DFT results

With GGA-PBEsol, we obtain for Ca₂Ga₂O₅ [Fmmm] a V/N of 12.1 Å3/atom.
Calculations on LuGdO4 [Cm] with GGA-PBEsol yield a directionally averaged hole effective mass (harmonic mean) of 2.216 m₀ and a maximum local spin moment of 6.766 μ_B.
Calculations on Ti₃Si [Pm-3n] with HISS yield a near-Fermi-level density of states (DOS, window half-width ≈ 0.2 eV) of 1.173 states/eV per atom.
Calculations on PbSe₂ [I4/mcm] (P = 1.5 GPa) with r²SCAN yield a lattice parameter a of 6.427 Å, a length of lattice vector c of 7.707 Å, a density of 7.618 g cm⁻³, an average nearest-neighbor distance ⟨d_NN⟩ of 2.637 Å, a shortest center-to-vertex distance in the Pb coordination polyhedron of 3.171 Å and a d_max from Pb to its first coordination shell of 3.171 Å. In the lab, PbSe2 (I4/mcm) at ambient pressure shows a = 6.427, c = 7.703 Å (powder X-ray diffraction).
Calculations on NbMoCu2Al4 [P-4m2] with r²SCAN yield a lattice parameter a of 3.671 Å, a length of lattice vector c of 8.657 Å, a density of 6.032 g cm⁻³ and an average nearest-neighbor distance ⟨d_NN⟩ of 2.596 Å.
With rVV10, we obtain for Sr₂AgCd [Amm2] (in the Sr₂AgZn lattice) a theoretical energy gap of 0.00 eV.
With HSE, we obtain for BaLa2Ga3 [P4/mmm] (remark: without LO-TO splitting) a top zone-centre optical mode of 129 cm^-1.
With HSE, we obtain for MgV₂S₆ [C2/m] a theoretical energy gap of 1.45 eV.
With GGA-PBEsol, we obtain for K₂TlTaSe₄ [I-42m] an electron effective mass of 1.02 m₀.
With GGA-PBEsol, we obtain for SrAgLiSi₂ [I-4m2] (in the SrAgCuSi₂ lattice) an electrical resistivity at 300 K of 15.3 micro-ohm cm.
Calculations on Pb₆MgSe₇ [I4/mmm] with r²SCAN yield a directionally averaged hole effective mass (harmonic mean) of 0.250 m₀.
With MS1, we obtain for GaAlBP₃ [P3m1] a V/N of 17.5 Å3/atom.
With HSE03, we obtain for Rb₃AuI₂ [Immm] a bulk modulus B_0 of 10 GPa.
Calculations on VGaRu2 [P4/mmm] with MACE-MPA-0 (machine-learned potential) yield a min. optical phonon freq. at Γ (imag. as negative) of 61.51 cm^-1.
With GGA-PBEsol, we obtain for LiZrRuAs [F-43m] a directionally averaged hole effective mass (harmonic mean) of 0.639 m₀, an isotropic shear modulus μ (Hill approximation) of 65.06 GPa, an aggregate Young's modulus Y (VRH) of 171.3 GPa, a second-order elastic constant C11 of 211.5 GPa and a second-order elastic constant C12 of 127.8 GPa.
With HSE, we obtain for MgIn2Se3S [P1] (remark: doubtful: it includes the strain energy of another functional's geometry) a mixing enthalpy with respect to I-4 MgIn₂Se₄ and I-4 MgIn₂S₄ of 1.951 meV atom⁻¹.
With PET-OMat-S (machine-learned potential), we obtain for Fe₆In₅Pb [Immm] a bulk modulus B_0 of 78 GPa.
Calculations on Pd₂Ni [I4/mmm] (+1% uniaxial strain parallel to [001]) with EAM (force field) yield a min. optical phonon freq. at Γ (imag. as negative) of 114.2 cm^-1.
With TM, we obtain for MgYScPt₂ [I-4m2] a near-Fermi-level density of states (DOS, window half-width ≈ 0.2 eV) of 0.707 states/eV per atom.
With r2SCAN+D3(BJ), we obtain for PrHI₂ [P6₃/mmc] a total magnetic moment per atom of 0.50 μB per atom.
With GGA-PBEsol, we obtain for ScY₃Ga₂N₆ [P3m1] an electron effective mass of 0.20 m₀.
Calculations on Li₂TiCrS₄ [P2/m] with r²SCAN yield a min. optical phonon freq. at Γ (imag. as negative) of 129.7 cm^-1.
With optB88-vdW, we obtain for Pb2MgSSe2 [Imm2] (-0.75% uniaxial strain along [100]) an energy relative to the unstrained structure of 0.263 meV atom⁻¹ and a uniaxial stress (tension positive) of -0.516 GPa.
With rigid-ion Morse (force field), we obtain for LiNbO3-type MgTiO₃ (-0.5% uniaxial strain parallel to [0001]) a V/N of 10.3 Å3/atom. As measured, unstrained MgTiO3 (R-3) has a volume of 10.26 Å³/atom (diffraction).